Computed values

Crystal & Symmetry & Case & Theory & Remark & Maximum zone-center phonon frequency (no LO-TO splitting) [cm^-1] & experiment \\
\hline
GeO$_3$Sn & Pm$\bar{3}$m & - & PET-OMat-S (machine-learned potential) & without LO-TO splitting & 714 & - \\
TaW$_7$ & Cmmm & - & GFN1-xTB (tight binding) & without LO-TO splitting & 258 & - \\
Be$_2$Na$_2$O$_3$ & P2$_1$/c & - & DFT (PBEsol) & without LO-TO splitting & 822 & - \\
cubic MoNaS3 & Pm-3m & - & MACE-MPA-0 (machine-learned potential) & without LO-TO splitting & 328 & - \\
Al$_3$O$_8$ScZn$_2$ & Cm & - & SevenNet-l3i5 (machine-learned potential) & without LO-TO splitting & 700 & - \\
As$_2$In$_3$Sb & Cm & - & SevenNet-0 (machine-learned potential) & without LO-TO splitting & 196 & - \\
zinc-blende CdTe & F$\bar{4}$3m & - & PBE+D3(BJ) & without LO-TO splitting & 142 & highest zone-centre phonon = 141 cm⁻¹ (Raman scattering) \\
As$_2$Ge$_2$O$_2$Zn$_3$ & I4/mmm & - & DFT (PBEsol) & without LO-TO splitting & 560 & - \\
GeRu & Pm$\bar{3}$m & - & PET-OMat-S (machine-learned potential) & without LO-TO splitting & 157 & - \\
SiGe & P3m1 & - & PET-MAD-S 1.6 (machine-learned potential) & without LO-TO splitting & 485 & Si0.5Ge0.5 (diamond-type random alloy, Fd-3m): highest zone-centre phonon = 490 cm⁻¹ (film, 300 K, Raman scattering) \\
wurtzite BP & P6$_3$mc & - & r2SCAN meta-GGA & without LO-TO splitting & 815 & BP (zinc blende, F-43m): highest zone-centre phonon = 794 cm⁻¹ (300 K, Raman scattering) \\
AgCu$_2$Sb & F$\bar{4}$3m & at p = 6 GPa & PET-MAD-S 1.6 (machine-learned potential) & without LO-TO splitting & 148 & - \\